Computed values

1. V$_3$Ta$_5$ in P4/mmm: DFT-r2SCAN lattice parameter a 3.187 Å, c 12.88 Å, D$_{calc}$ 13.43 g/cm3, ⟨d$_{NN}$⟩ 2.731 Å
2. ScMo5 in C2/m: DFT-r2SCAN lattice parameter a 10.16 Å, b-axis length 3.178 Å, c 6.365 Å, D$_{calc}$ 8.943 g/cm3, ⟨d$_{NN}$⟩ 2.709 Å, conventional unit cell angle β 108.5 °
3. TaAg$_8$ in I4/mmm: DFT-PBEsol lattice parameter a 8.825 Å, c 3.878 Å, D$_{calc}$ 11.48 g/cm3, ⟨d$_{NN}$⟩ 2.829 Å, minimum first-shell distance around Ag 2.823 Å, d$_{max}$ from Ag to its first coordination shell 2.969 Å
4. TaNb2Ni2Al7 in Cm: DFT-r2SCAN lattice parameter a 13.54 Å, b-axis length 5.395 Å, c 4.935 Å, D$_{calc}$ 6.217 g/cm3, ⟨d$_{NN}$⟩ 2.648 Å, conventional unit cell angle β 94.03 °
5. SrCu$_2$O$_2$ in I4$_1$/amd, +0.75% uniaxial strain along [110]: DFT-HSE06 lattice parameter a 5.513 Å, c 9.818 Å, D$_{calc}$ 5.492 g/cm3, ⟨d$_{NN}$⟩ 1.967 Å, minimum first-shell distance around O 1.846 Å, d$_{max}$ from O to its first coordination shell 1.846 Å; vs observed: unstrained SrCu2O2 (I41/amd): a = 5.48, c = 9.82 Å, density = 5.51 g/cm³ (single crystal, direct density measurement)
6. VFe$_2$Pd$_6$ in Fmmm, -2% uniaxial strain along [001]: DFT-PBEsol (remark: doubtful) lattice parameter a 3.865 Å, b-axis length 11.30 Å, c 11.26 Å, D$_{calc}$ 10.82 g/cm3, ⟨d$_{NN}$⟩ 2.589 Å, minimum first-shell distance around Pd 2.587 Å
7. C$_{22}$H$_{12}$N$_2$O$_2$S in P$\bar{1}$, at 1 GPa: rVV10 lattice parameter a 6.910 Å, b-axis length 10.34 Å, c 10.48 Å, D$_{calc}$ 1.677 g/cm3, ⟨d$_{NN}$⟩ 1.206 Å, minimum first-shell distance around O 1.455 Å; vs observed: C22H12N2O2S (P-1): a = 7.175, b = 10.612, c = 10.682 Å (173.1 K, X-ray diffraction, on the paper's own axes)
8. Ag$_2$Te$_2$S in C2/m, +1.5% uniaxial strain along [010]: DFT-r2SCAN lattice parameter a 17.16 Å, b-axis length 4.390 Å, c 7.272 Å, D$_{calc}$ 6.097 g/cm3, ⟨d$_{NN}$⟩ 2.566 Å, minimum first-shell distance around S 2.426 Å
9. BiS2 in C2/m: DFT-HSE06 lattice parameter a 15.77 Å, b-axis length 4.045 Å, c 11.78 Å, D$_{calc}$ 6.017 g/cm3, ⟨d$_{NN}$⟩ 2.399 Å, conventional unit cell angle β 126.6 °
10. BaAl$_2$TiO$_6$ in P2$_1$/c, at 2.5 GPa: DFT-r2SCAN lattice parameter a 5.305 Å, b-axis length 5.108 Å, c 10.18 Å, D$_{calc}$ 4.509 g/cm3, ⟨d$_{NN}$⟩ 1.851 Å, average Ti-site bond length (6 nearest neighbors) 1.995 Å
11. Mg2GeO4 in I-42d, +1.5% biaxial strain in the (001) plane: DFT-HSE06 lattice parameter a 7.210 Å, c 6.619 Å, D$_{calc}$ 3.575 g/cm3, ⟨d$_{NN}$⟩ 1.820 Å, minimum first-shell distance around Ge 1.758 Å, d$_{max}$ from Ge to its first coordination shell 1.758 Å; vs observed: unstrained Mg2GeO4 (olivine, Pnma): density = 4.018 g/cm³ (298 K)
12. SiSSe in Ima2: r2SCAN+D3(BJ) lattice parameter a 5.662 Å, b-axis length 9.834 Å, c 5.697 Å, D$_{calc}$ 2.913 g/cm3, ⟨d$_{NN}$⟩ 2.183 Å; vs observed: SiSSe (phase not stated): density = 2.63 g/cm³ (orthorhombic, shock-synthesised)
13. Pb$_2$MgSnS$_4$ in Pmm2: DFT-r2SCAN lattice parameter a 3.991 Å, b-axis length 5.822 Å, c 8.245 Å, D$_{calc}$ 5.943 g/cm3, ⟨d$_{NN}$⟩ 2.777 Å
14. HfTi$_3$O$_8$ in Immm, +1.6% uniaxial strain along [100]: DFT-HSE06 lattice parameter a 6.135 Å, b-axis length 6.501 Å, c 6.569 Å, D$_{calc}$ 5.705 g/cm3, ⟨d$_{NN}$⟩ 1.964 Å, minimum first-shell distance around O 1.940 Å
15. NaInAs in C2/m: DFT-r2SCAN lattice parameter a 10.96 Å, b-axis length 4.127 Å, c 7.654 Å, D$_{calc}$ 4.687 g/cm3, ⟨d$_{NN}$⟩ 2.812 Å, conventional unit cell angle β 119.5 °
16. In$_5$SnSb$_2$AsTe in P1: DFT-r2SCAN lattice parameter a 6.503 Å, b-axis length 7.952 Å, c 7.953 Å, D$_{calc}$ 5.510 g/cm3, ⟨d$_{NN}$⟩ 2.750 Å, minimum first-shell distance around Sb 2.829 Å
17. Pd$_5$SnTe$_2$ in I4/mmm, -2% biaxial strain in the (001) plane: r2SCAN+D3(BJ) lattice parameter a 3.932 Å, c 19.86 Å, D$_{calc}$ 9.799 g/cm3, ⟨d$_{NN}$⟩ 2.675 Å, minimum first-shell distance around Sn 2.780 Å, d$_{max}$ from Sn to its first coordination shell 2.822 Å
18. In$_3$Al$_2$N$_3$P$_2$ in Cm: DFT-r2SCAN lattice parameter a 18.57 Å, b-axis length 3.609 Å, c 5.136 Å, D$_{calc}$ 4.995 g/cm3, ⟨d$_{NN}$⟩ 2.091 Å, conventional unit cell angle β 104.0 °
19. Sn$_5$Pb$_2$Si$_3$ in Imm2, +0.5% biaxial strain in the (001) plane: DFT-r2SCAN lattice parameter a 4.382 Å, b-axis length 4.470 Å, c 32.03 Å, D$_{calc}$ 5.781 g/cm3, ⟨d$_{NN}$⟩ 2.693 Å, minimum first-shell distance around Sn 2.636 Å
20. CdZn$_5$Se$_4$Te$_2$ in P31m, -1.6% biaxial strain in the (0001) plane: DFT-HSE06 lattice parameter a 7.121 Å, c 6.933 Å, D$_{calc}$ 5.512 g/cm3, ⟨d$_{NN}$⟩ 2.497 Å, minimum first-shell distance around Se 2.440 Å, d$_{max}$ from Se to its first coordination shell 2.660 Å
21. YAu$_4$Ag$_2$ in I4/mmm: DFT-r2SCAN lattice parameter a 7.113 Å, c 5.360 Å, D$_{calc}$ 13.38 g/cm3, ⟨d$_{NN}$⟩ 2.806 Å, minimum first-shell distance around Au 2.810 Å, d$_{max}$ from Au to its first coordination shell 3.337 Å
22. MgZnMo$_2$N$_4$ in P$\bar{3}$m1: DFT-r2SCAN lattice parameter a 2.902 Å, c 10.83 Å, D$_{calc}$ 7.094 g/cm3, ⟨d$_{NN}$⟩ 2.137 Å
23. InHO in P$\bar{1}$: rev-vdW-DF2 lattice parameter a 3.433 Å, b-axis length 3.441 Å, c 9.191 Å, D$_{calc}$ 4.661 g/cm3, ⟨d$_{NN}$⟩ 1.676 Å
24. tungsten diselenide (WSe$_2$) in P$\bar{6}$m2: r2SCAN+rVV10 lattice parameter a 3.304 Å, c 20.37 Å, D$_{calc}$ 8.840 g/cm3, ⟨d$_{NN}$⟩ 2.534 Å, minimum first-shell distance around Se 2.534 Å, d$_{max}$ from Se to its first coordination shell 2.534 Å; vs observed: WSe2 (P63/mmc): density = 9.32 g/cm³